With DFT (r2SCAN), we obtain for orthorhombic HgF2 (mercury(II) fluoride) in Pnma (+2% uniaxial deformation along [100]) a strain energy per atom of 1.044 meV atom⁻¹ and an axial stress under uniaxial loading (tensile positive) of 1.277 GPa.
Calculations on triclinic CF5NS2 in P-1 with MACE-MPA-0+D3(BJ) (machine-learned potential) yield an atomic volume of 14.6 Å^3/atom. In experiments on it, the volume is 15.72 Å³/atom (diffraction).
With DFT-PBEsol, we obtain for Pd6HfSn in Fm-3m a formation energy per atom of -0.71 eV/atom.
Calculations on RuTi2 in I4/mmm with RPA@r2SCAN yield a formation energy per atom of -0.48 eV/atom.
Calculations on rhombohedral CdSiF6 in R-3 with AM05 yield a compression modulus of 24 GPa.
Calculations on rhombohedral BaCaBiPO6 in R3 with SOGGA11 (remark: doubtful: it includes the strain energy of another functional's geometry) yield a formation energy per atom of -1.65 eV/atom.
Calculations on monoclinic Mg2ZrS2O2 in Cm with r2SCAN+D3(BJ)-ATM (remark: doubtful: it includes the strain energy of another functional's geometry) yield a formation energy per atom of -2.38 eV/atom.
With DFT (r2SCAN), we obtain for SrTiPt2Ga in I-4m2 (-1.5% biaxial strain in the (001) plane, other dimensions held) (remark: without LO-TO splitting) a highest Γ-point phonon frequency of 257 cm-1.
With SCAN, we obtain for tetragonal ZrGaAl2 intermetallic in I4/mmm (at p = 10 GPa) a calculated Eg of 0.00 eV.
With MACE-MPA-0 (machine-learned potential), we obtain for trigonal Pd2AuSbSn in P3m1 a formation energy per atom of -0.33 eV/atom.
With DFT (r2SCAN), we obtain for orthorhombic YMnCoGe2 (yttrium manganese cobalt germanide) in F222 a DOS near EF (about ±0.4 eV) of 0.542 states/eV per atom, a spin polarization P close to the Fermi level of -21.27 %, a highest Γ-point phonon frequency of the simulation cell of 277.2 cm-1 and a largest atomic spin magnetic moment of 3.566 Bohr magnetons.
Calculations on Rb4Au4Se2TeS in Imm2 (at 2 GPa) with MACE-MPA-0 (machine-learned potential) yield an atomic volume of 31.7 Å^3/atom.
With DFT-PBEsol, we obtain for tetragonal V4Au intermetallic in I4/m (using the Ta4Au cell parameters) (remark: without LO-TO splitting) a highest Γ-point phonon frequency of 203 cm-1.
Calculations on monoclinic SrGa2O4 (strontium gallate) in P2_1 (using the SrAl2O4 cell parameters) with DFT-PBEsol yield a min. optical phonon freq. at Γ (imag. as negative) of 74.32 cm-1, an ε∞ (isotropic average) of 3.496 and a zero-frequency electronic refractive index (directional average) of 1.870.
With r2SCAN+rVV10+SOC, we obtain for rhombohedral MoV2C2 (molybdenum vanadium carbide) in R-3m an atomic volume of 10.7 Å^3/atom.
Calculations on Zr2Sn2PtS10 in P-3m1 with RS-DDH yield a calculated minimum direct energy gap of 1.938 eV.
With DFT (r2SCAN), we obtain for tetragonal BaRh2GeAs in I4mm ((001)-plane biaxial strain: -1.5%) a DOS near EF (about ±0.2 eV) of 0.393 states/eV per atom, a strain energy per atom of 4.928 meV atom⁻¹ and a mean biaxial stress (tension positive) of -2.440 GPa.
With DFT (r2SCAN), we obtain for cubic Li3Tl intermetallic in Fm-3m (at p = 4.5 GPa) a DOS near EF (about ±0.2 eV) of 0.332 states/eV per atom and a mean magnitude of the group velocity on the Fermi surface of 9.645 10⁵ m/s.
With DFT-PBEsol, we obtain for Zn3Te2O in Cmc21 a hole effective mass (harmonic mean over directions) of 0.518 mₑ, a polycrystalline shear modulus in the Voigt-Reuss-Hill approximation of 27.88 GPa, a Hill-averaged Young's modulus of 73.79 GPa, a highest Γ-point phonon frequency of the simulation cell of 435.2 cm-1, a mixing enthalpy with respect to P63mc ZnO and P63mc ZnTe of 98.93 meV atom⁻¹ and a polycrystalline Poisson's ratio ν (Hill average) of 0.323.
With hybrid DFT (HSE06), we obtain for orthorhombic SrAu2Zn2 intermetallic in Fmmm a DOS near EF (about ±0.4 eV) of 0.365 states/eV per atom.
Calculations on tetragonal Zr2MoPd intermetallic in P4/mmm with LDA (VWN) yield a calculated Eg of 0.00 eV.
With DFT (LDA), we obtain for BaCuGe3 in I4mm a DOS near EF (about ±0.4 eV) of 0.267 states/eV per atom.
With DFT-PBEsol, we obtain for monoclinic zinc tungstate (+2.4% uniaxial deformation along [001]) (remark: without LO-TO splitting) a highest Γ-point phonon frequency of 878 cm-1. In experiments on unstrained ZnWO4 (wolframite, monoclinic, P2/c), the highest zone-centre phonon is 908 cm⁻¹ (powder, 300 K, Raman scattering).
With MS0, we obtain for hexagonal Ni3Sn ((10-10)-plane biaxial strain: +1.6%) a calculated Eg of 0.00 eV. When unstrained Ni3Sn (P63/mmc) is measured, the band gap is 0 eV (a metal, no gap).